Simulation summary

* SrMg7Al5 (Cm), neutral antisite Mg on the Al sublattice (12-fold site), 26-site supercell: DFT-HSE06 near-Fermi-level density of states (DOS, window half-width ≈ 0.4 eV) 0.333 states/eV per atom
* rutile CrO2(100) surface, 11.0 Å thick layer: DFT-r2SCAN surface energy 1.32 J/m^2
* Ag4Cd8Tl4S15Cl (Cm): DFT-HSE06 calculated HOMO-LUMO energy gap ΔE_HL 0.000 eV
* Pt3GaO8 (R-3m), Ge replacing Ga, substitution level 1/4: HSE06+D3(BJ) substitution energy -1.66 eV
* L10 CoPt (P4/mmm), Pb replacing Co, substitution level 1/16: DFT-HSE06 (remark: doubtful: the cells may be in different spin or electronic states, so their differences needn't come from the stated change) near-Fermi-level density of states (DOS, window half-width ≈ 0.4 eV) 0.344 states/eV per atom, spin polarization around the Fermi energy -35.58 %, total spin magnetic moment of the cell 37.08 μB, highest spin moment of any atom 2.428 μB
* ZrPdGe (Pnma): DFT-r2SCAN lattice parameter a 6.713 Å, unit cell dimension b 3.960 Å, cell parameter along the c axis 7.735 Å [expt.: a = 6.677, b = 3.954, c = 7.702 Å (quoted from experiment, on the paper's own axes)]
* AlB2, (11-20) slab, ca. 8 Å thick, outermost aluminum exchanged for cadmium: DFT-HSE06 work function Φ 4.31 eV
* CuAl2Se3I(010) surface (Cm), 5.8 Å thick layer: rev-vdW-DF2 calculated smallest valence-to-conduction band gap at the same k-point 0.488 eV
* Ba2HfFeO6 (Fm-3m), N replacing O, substitution level 1/18: DFT-r2SCAN (remark: doubtful: the cells may be in different spin or electronic states, so their differences needn't come from the stated change) near-Fermi-level density of states (DOS, window half-width ≈ 0.4 eV) 0.229 states/eV per atom, spin polarization around the Fermi energy -84.93 %
* HgZnS2 (Pna21), (100) surface, 10.2 Å film: TM CBM depth below vacuum 4.46 eV
* Zr4PtCu (P4/mmm): optB88-vdW near-Fermi-level density of states (DOS, window half-width ≈ 0.4 eV) 0.732 states/eV per atom
* CuGe2As3(100) surface (Imm2), 7.9 Å thick layer: r2SCAN+SOC near-Fermi-level density of states (DOS, window half-width ≈ 0.2 eV) 0.181 states/eV per atom
* HfZr2Zn3(110) surface (P4/mmm), 7.0 Å thick layer: DFT-HSE06 (remark: doubtful: it includes the strain energy of another functional's geometry) surface energy 1.89 J/m^2
* NbCoB2(010) surface (Pnma), 4.7 Å thick layer: DFT-HSE06 calculated VBM–CBM gap 0.00 eV
* cation-ordered rock salt Li3NbO4: PBE0 calculated largest energy gap near the Fermi level 6.395 eV, calculated HOMO-LUMO energy gap ΔE_HL 6.395 eV
* Ni5AgIn9 (P31m), neutral antisite In on the Ni sublattice (next to 8 In and 3 Ni), 30-atom supercell, referenced to the pure elements: DFT-r2SCAN formation energy 1.73 eV